Computed values

| Compound | Space group | System | Theory | Remark | Result | measured |
|---|---|---|---|---|---|---|
| Al3GaP3Sb | Cm | uniaxially strained by -2% along [010] | DFT-HSE06 | - | unit-cell parameter a 14.86 Å; lattice parameter b 3.904 Å; c lattice constant 6.937 Å; crystallographic density D_x 3.408 g/cc; average distance from each atom to its closest neighbor 2.400 Å; shortest bond length from Al to its first coordination sphere 2.358 Å | - |
| AlZr5 | Cmmm | - | PET-MAD-S 1.6 (machine-learned potential) | without LO-TO splitting | maximum zone-center phonon frequency (no LO-TO splitting) 237 cm^-1 | - |
| Ag3Cu | P-6m2 | - | DFT-r2SCAN | - | phonon-limited basal-plane resistivity at 300 K 4.203 μΩ-cm; phonon-induced electrical resistivity in the c direction at 300 K 4.522 μΩ-cm; λ_e-ph 0.306; average distance an electron travels between collisions at 300 K 20.56 nm | - |
| MnNi10Pd | C2/m | - | DFT-r2SCAN | - | average Pd-site bond length (12 nearest neighbors) 2.535 Å | - |
| GaBrI2 | Cm | on the lattice of AlBrI2 | HSE06+D3 | without LO-TO splitting | maximum zone-center phonon frequency (no LO-TO splitting) 303 cm^-1 | - |
| Ge2Rh | Fm-3m | keeping the RhSn2 lattice | PET-OMAD-S (machine-learned potential) | without LO-TO splitting | maximum zone-center phonon frequency (no LO-TO splitting) 102 cm^-1 | - |
| Al5GaP6 | Pmm2 | keeping the GaAl5As6 lattice | DFT-HSE06 | - | theoretical direct gap E_g,dir 2.477 eV | - |
| manganese gallium oxide | P-3m1 | - | DFT-HSE06 | not the ground state | theoretical band gap 0.00 eV | - |
| Al2TaW | Cmmm | - | MS1 | - | theoretical band gap 0.00 eV | - |
| Fe4Ir | I4/m | - | SevenNet-0 (machine-learned potential) | - | modulus of rigidity (Hill average) 48.32 GPa; E_VRH 132.2 GPa; stiffness matrix element C11 216.3 GPa; stiffness matrix element C12 109.3 GPa; stiffness matrix element C13 170.5 GPa; stiffness matrix element C33 218.3 GPa | - |
| 3R-molybdenum(IV) selenide | - | uniaxially strained by -1% along [11-20] | r2SCAN+D3(BJ) | - | ΔE vs. the undeformed cell 1.150 meV atom⁻¹; stress along the uniaxial loading direction (positive for tension) -1.803 GPa | - |
| PtZn3 | P4/mmm | - | HISS | - | stiffness matrix element C44 52.16 GPa | - |
| As2NbP2Ta | Cm | - | DFT-r2SCAN | - | formation energy per atom -0.65 eV per atom | - |
| SnV2 | I4/mmm | - | AM05 | - | D(E) averaged from about 0.2 eV below to about 0.2 eV above E_F 0.702 states/eV per atom; Fermi-surface average of v_F 3.176 10⁵ m/s | - |
| SSe3SnZr | P3m1 | at 1.5 GPa | HSE06+D3 | - | lowest ω_opt(Γ) (< 0 if imaginary) 25.10 cm^-1 | - |
| Ga2AlAs3 | I-4m2 | +1% biaxial strain in the (001) plane | DFT-HSE06 | - | theoretical band gap 1.60 eV | - |
| Hg2Se2Te3Zn3 | R3m | - | PET-MAD-S 1.6 (machine-learned potential) | - | modulus of rigidity (Hill average) 19.92 GPa; E_VRH 52.30 GPa; stiffness matrix element C11 74.50 GPa; stiffness matrix element C12 31.62 GPa; stiffness matrix element C13 28.95 GPa; stiffness matrix element C33 92.53 GPa | - |
| wurtzite aluminium nitride | - | uniaxially strained by +2% along [0001] | PET-OMAD-S (machine-learned potential) | - | volume 10.6 Å3/atom | unstrained AlN (P63mc): volume = 10.43 Å³/atom (diffraction) |
| niobium(IV) sulfide | R-3m | -1% equibiaxial strain in (0001) | DFT-r2SCAN | - | theoretical band gap 0.00 eV | unstrained NbS2 (phase not stated): band gap = 0 eV (a metal, no gap) |
| Al3As2P | I-4m2 | - | vdW-DF3-opt1 | - | volume 22.1 Å3/atom | - |
| AlInNi2Pt2Ti2 | P-4m2 | - | DFT-r2SCAN | without LO-TO splitting | maximum zone-center phonon frequency (no LO-TO splitting) 326 cm^-1 | - |
| AlAsGaSb | Pmc21 | - | PBEsol+D3(BJ) | - | theoretical band gap 0.26 eV | - |
| Al2Ga3InP6 | Pmm2 | - | r2SCAN+rVV10 | doubtful: it includes the strain energy of another functional's geometry | formation energy per atom -0.54 eV per atom | - |
| GeSi4Sn | I-4m2 | -0.75% equibiaxial strain in (001) | MS2 | - | volume 22.3 Å3/atom | - |
| SiTeY2 | P4/mmm | - | DFT-PBEsol | - | D(E) averaged from about 0.2 eV below to about 0.2 eV above E_F 0.264 states/eV per atom; Fermi-surface average of v_F 5.018 10⁵ m/s; modulus of rigidity (Hill average) 36.84 GPa; E_VRH 94.27 GPa; stiffness matrix element C11 112.2 GPa; stiffness matrix element C12 81.74 GPa | - |
| Cd2K2OSe2 | C2/m | - | DFT (LDA) | - | lowest ω_opt(Γ) (< 0 if imaginary) 61.49 cm^-1 | - |
| Ag2Ni5 | I4/mmm | - | DFT-r2SCAN | - | net magnetic moment μ 0.50 μB/atom | - |
| Ga3InSSe2Te | Cm | - | rVV10 | - | volume 27.9 Å3/atom | - |
| Cd2Sn2Sr | I4/mmm | - | WC | - | D(E) averaged from about 0.2 eV below to about 0.2 eV above E_F 0.433 states/eV per atom | - |
| Pd2Ta3 | I4/mmm | -2% equibiaxial strain in (001) | DFT-PBEsol | - | lowest ω_opt(Γ) (< 0 if imaginary) 104.9 cm^-1 | - |
| O6ScSr2Ta | P4/mmm | - | DFT-HSE06 | - | volume 13.3 Å3/atom | - |
| BaGaPRh2 | Fmm2 | - | BLYP | - | D(E) averaged from about 0.4 eV below to about 0.4 eV above E_F 0.304 states/eV per atom | - |